Within GGA-PBE, tetragonal perovskite PbTiO$_{3}$ (-1.2% biaxial strain parallel to (110)) (remark: doubtful) is found to have an effective mass of electrons of 0.99 m0.
Within PBE+D3(BJ), VSn$_{2}$S$_{3}$Se$_{3}$ (space group P3m1, trigonal) is found to have a V/N of 22.1 A^3/atom.
Within GGA-PBE, GeSc$_{2}$Se$_{2}$Te$_{2}$ (space group Imm2, orthorhombic) (uniaxial [001] strain of -3.6%, laterally clamped) is found to have a mean distance to the closest neighbouring atom of 2.684 Å, a shortest Se–neighbor distance in the first coordination shell of 2.571 Å and a distance from Se to its farthest first-shell neighbor of 2.896 Å.
InBN$_{2}$ (space group P3m1, trigonal) (external pressure of 4 GPa) was studied in GW (G0W0 from PBE), where its calculated minimum direct band gap equals 1.625 eV.
B$_{3}$InP$_{4}$ (space group P$\bar{4}$m2, tetragonal) was studied in GGA-PBE, where its average DOS within approximately ±0.2 eV of the Fermi level equals 0.049 states/eV per atom.
Experiment gives PbSe (Fm-3m) at ambient pressure a volume of 28.45 Å³/atom (120 K, diffraction). rock salt PbSe (external pressure of 1.5 GPa) was studied in GGA-PBEsol, where its V/N equals 27.7 A^3/atom.
Within GGA-PBE, the molybdenum iron selenide Mo$_{4}$FeSe$_{8}$ (space group F$\bar{4}$3m, cubic) is found to have an E$_{form}$ of -0.47 eV atom⁻¹.
Within GGA-PBE, Ti4Co7Ge6 (space group Im-3m) is found to have a V/N of 13.2 A^3/atom.
Within MACE-MPA-0 (machine-learned potential), the indium gallium aluminum phosphide InGaAlP$_{3}$ (space group Imm2, orthorhombic) (+1% biaxial strain parallel to (001)) is found to have an elastic strain energy of 1.526 meV per atom and a mean in-plane stress σ$_{∥}$ (positive = tensile) of 1.071 GPa.
Within MACE-MPA-0 (machine-learned potential), InGaAs2 (space group P3m1) (-1.6% biaxial strain in the (0001) plane) is found to have a wavenumber of the lowest-lying optical phonon at the Brillouin zone centre (negative if imaginary) of 37.35 cm^-1.
beta-Si$_{3}$N$_{4}$ (space group P6$_{3}$/m, hexagonal) (+1% biaxial strain parallel to (10$\bar{1}$0)) was studied in GGA-PBE, where its harmonic average of the effective mass of holes over crystal directions equals 1.022 m0, its elastic strain energy equals 2.942 meV per atom and its mean in-plane stress σ$_{∥}$ (positive = tensile) equals 4.532 GPa.
Experiment gives unstrained FeCr2O4 (Fd-3m) a saturation moment per atom of 0.1143 μB (powder). Within GGA-PBEsol, spinel FeCr$_{2}$O$_{4}$ (under biaxial strain of +2% in the (001) plane, other dimensions fixed) is found to have a net spin moment of 0.29 Bohr magnetons per atom.
Within GGA-PBE, alpha-LiAlO2 (space group R-3m) (-1.5% uniaxial strain along [0001], other dimensions held) (remark: without LO-TO splitting) is found to have a highest phonon wavenumber at q = 0 (without LO–TO splitting) of 706 cm^-1.
A two-dimensional structure of CoCrS$_{2}$Br$_{2}$ (both in-plane lattice constants changed by -0.5%) was studied in GGA-PBE, where its highest spin moment of any atom equals 2.652 Bohr magnetons, its elastic strain energy equals 0.549 meV per atom and its mean in-plane stress (σ$_{xx}$ + σ$_{yy}$)/2 (negative in compression) equals -0.558 N/m.
AuCuAl$_{4}$ intermetallic (space group Cccm, orthorhombic) (uniaxial [100] strain of -2.4%) was studied in GGA-PBE, where its average DOS within approximately ±0.4 eV of the Fermi level equals 0.341 states/eV per atom, its elastic strain energy equals 3.556 meV per atom and its longitudinal stress in uniaxial tension (+) or compression (−) equals -3.806 GPa.
In experiments on GaP (F-43m), the volume is 20.24 Å³/atom (diffraction). zinc-blende GaP (space group F-43m) was studied in GFN1-xTB (tight binding), where its V/N equals 22.5 A^3/atom.
ordered Hf$_{0.5}$Zr$_{0.5}$As$_{2}$ (space group Pmn2$_{1}$, orthorhombic) (-3% biaxial strain parallel to (100)) was studied in LDA, where its V/N equals 17.5 A^3/atom.
ordered Cd$_{0.5}$Zn$_{0.5}$S (space group P$\bar{4}$m2, tetragonal) was studied in GW (G0W0 from PBEsol), where its calculated electronic band gap equals 2.36 eV.
the manganese selenide MnSe (space group R$\bar{3}$m, rhombohedral) was studied in WC, where its net spin moment equals 0.00 Bohr magnetons per atom.
Pb$_{2}$AsTaO$_{6}$ (space group Pmm2, orthorhombic) was studied in WC, where its calculated electronic band gap equals 0.00 eV.
Within GGA-PBEsol, ordered BaS$_{0.5}$Te$_{0.5}$ (space group R$\bar{3}$m, rhombohedral) (-0.75% biaxial strain parallel to (0001)) is found to have a wavenumber of the lowest-lying optical phonon at the Brillouin zone centre (negative if imaginary) of 72.72 cm^-1.
Hg4S3Se (space group P3m1) was studied in Stillinger-Weber (force field), where its wavenumber of the lowest-lying optical phonon at the Brillouin zone centre (negative if imaginary) equals 19.24 cm^-1.
Within MACE-MPA-0 (machine-learned potential), the indium tantalum vanadium oxide In$_{2}$TaVO$_{8}$ (space group Amm2, orthorhombic) (uniaxial [010] strain of +2.4%) is found to have an elastic strain energy of 3.290 meV per atom and a longitudinal stress in uniaxial tension (+) or compression (−) of 3.045 GPa.
LaMn$_{4}$Zn$_{8}$ intermetallic (space group I4/mmm, tetragonal) was studied in GGA-PBE, where its average DOS within approximately ±0.4 eV of the Fermi level equals 0.853 states/eV per atom, its near-E$_{F}$ spin polarization equals -30.37 % and its highest spin moment of any atom equals 2.669 Bohr magnetons.